First-principles data

| formula | space group | case | observed | theory | remark | result |
|---|---|---|---|---|---|---|
| monoclinic HfMoSn2S8 (hafnium molybdenum tin sulfide) | #12 | - | - | r²SCAN | - | DOS near E_F (about ±0.4 eV) 0.434 states/eV per atom |
| Sc4O4I3Br | Cm | - | - | HSE06+D3(BJ) | - | ΔE_f -3.01 eV per atom |
| 2H-GaP | - | - | GaP (zinc blende, F-43m): highest zone-centre phonon 367 cm⁻¹ (Raman spectroscopy) | r²SCAN | without LO-TO splitting | highest-frequency Γ mode without LO–TO splitting 375 cm⁻¹ |
| tetragonal intermetallic Ti4TaCo3 | #123 | +1.6% strain along [110], no Poisson relaxation | - | r2SCAN+rVV10 | - | DOS near E_F (about ±0.2 eV) 0.963 states/eV per atom; energy relative to the unstrained structure 2.825 meV per atom; tension-positive uniaxial stress 4.142 GPa |
| tetragonal intermetallic Mn2FeZn | #123 | - | - | AM05 | - | ΔE_f 0.15 eV per atom |
| tetragonal Sr3CaBr8 (strontium calcium bromide) | #139 | - | - | GGA-PBEsol | - | lowest zone-centre optic mode frequency (negative when imaginary) 14.42 cm⁻¹ |
| LaLuCu2O2Se2 | P4mm | +2% biaxial strain in the (100) plane | - | TASK | - | calculated direct gap E_g,dir 2.020 eV |
| tetragonal intermetallic Cd2PtAg | #123 | - | - | GGA-PBEsol | - | bulk modulus 122 GPa |
| tetragonal CuSnAs2 (copper tin arsenide) | #122 | - | - | LDA | - | DOS near E_F (about ±0.2 eV) 0.508 states/eV per atom |
| tetragonal CeScSi (cerium scandium silicide) | #139 | (001) biaxial strain, ε = -2% | - | SevenNet-0 (machine-learned potential) | without LO-TO splitting | highest-frequency Γ mode without LO–TO splitting 231 cm⁻¹ |
| rhombohedral In3Ga4P4As3 | #160 | - | - | r²SCAN | - | calculated energy band gap 0.53 eV |
| Cs2NaCdF6 | Fm-3m | +1.2% biaxial strain in the (001) plane | - | GGA-PBEsol | - | average volume per atom 17.9 Å3/atom |
| Cd2Hg4Se5S | Cm | - | - | Stillinger-Weber (force field) | - | bulk modulus 54 GPa |
| rhombohedral AlBN2 | #160 | - | - | PBEsol on HSE06 bands + SOC | - | direction-averaged μ_e at 300 K 260.8 cm2/V·s; electron mobility perpendicular to the c axis at 300 K 216.5 cm2/V·s; electron mobility parallel to c at 300 K 349.5 cm2/V·s; directionally averaged hole mobility at 300 K 39.85 cm2/V·s; hole mobility perpendicular to the c axis at 300 K 54.03 cm2/V·s; c-axis hole mobility at 300 K 11.48 cm2/V·s |
| monoclinic W2MoS6 (tungsten molybdenum sulfide) | #8 | - | - | r2SCAN+D3(BJ) | - | shortest S nearest-neighbour distance 2.395 Å; longest S–X distance (X = first-shell neighbor) 2.408 Å |
| orthorhombic Ba4Pd4TeSe3 | #44 | - | - | SevenNet-0 (machine-learned potential) | - | average volume per atom 27.7 Å3/atom |
| cubic intermetallic Ru3Pt | #221 | - | - | GGA-PBEsol | without LO-TO splitting | highest-frequency Γ mode without LO–TO splitting 193 cm⁻¹ |
| monoclinic KNa2POS3 | #8 | - | - | HSE | - | calculated energy band gap 4.26 eV |
| CuAlTe2 | I-42d | at 0.5 GPa | - | GGA-PBEsol | - | average volume per atom 26.6 Å3/atom |
| trigonal RbYTe2 (rubidium yttrium telluride) | #164 | - | - | MACE-MPA-0 (machine-learned potential) | - | Hill-averaged shear modulus G_H 14.94 GPa; Hill Young's modulus E_H 37.38 GPa; C11 48.88 GPa; C12 16.32 GPa; C13 12.22 GPa; C33 46.31 GPa |
| CsRb2TlCl4 | I4/mmm | - | - | LDA | - | calculated energy band gap 3.71 eV |
| Sc4Ga3Si5 | Cm | - | - | r²SCAN | - | DOS near E_F (about ±0.4 eV) 0.455 states/eV per atom; frequency of the highest optical mode at Γ in the computed cell 344.9 cm⁻¹ |
| BaPdSn | P63/mmc | - | - | MACE-MPA-0 (machine-learned potential) | - | ΔE_f -0.66 eV per atom |
| rock-salt MgTe | - | - | MgTe (P63mc): volume 33.00 Å³/atom (diffraction) | LDA | - | average volume per atom 25.4 Å3/atom |
| rhombohedral LaAl4AgS8 (lanthanum aluminum silver sulfide) | #160 | - | - | HSE | - | calculated energy band gap 2.50 eV |
| tetragonal intermetallic LaW2Al4 | #139 | - | - | GGA-PBEsol | - | C33 319.2 GPa; C44 65.08 GPa; Voigt-Reuss-Hill Poisson ratio ν_VRH 0.254; aggregate compressional wave velocity V_P 5.532 km/s; polycrystalline transverse sound velocity 3.177 km/s; Debye temperature from elastic constants 403.1 K |
| RbKS | P4/nmm | - | - | SevenNet-0+D3(BJ) (machine-learned potential) | - | C44 8.04 GPa; Voigt-Reuss-Hill Poisson ratio ν_VRH 0.281; aggregate compressional wave velocity V_P 3.516 km/s; polycrystalline transverse sound velocity 1.942 km/s; Debye temperature from elastic constants 200.8 K |
| rock-salt AlN | - | - | AlN (P63mc): electronic permittivity 4.6, refractive index 2.15 (infrared); AlN (phase not stated): thermal conductivity 180 W/(m K) (ceramic, sintered with 8% Y2O3, yttrium aluminate second phase) | GGA-PBEsol | - | average ε_∞ 5.154; κ_l,avg (300 K) 77.72 W/m-K; κ_l,avg (300 K, no isotope scattering) 77.79 W/m-K; mean long-wavelength refractive index 2.270; linear birefringence (e-ray index minus o-ray index) 0.000 |
| KAgTe | P-6m2 | - | - | r²SCAN | - | ΔE_f -0.76 eV per atom |
| orthorhombic BFCl2 | #63 | 6 GPa | - | HSE06+D3 | - | calculated direct gap E_g,dir 6.369 eV |
| tetragonal intermetallic CdPdAu6 | #139 | 2 GPa | - | LDA | doubtful | DOS near E_F (about ±0.2 eV) 0.283 states/eV per atom |
| orthorhombic intermetallic Au2AgZn | #65 | - | - | GGA-PBEsol | - | electron-phonon resistivity at 300 K 10.2 μΩ cm |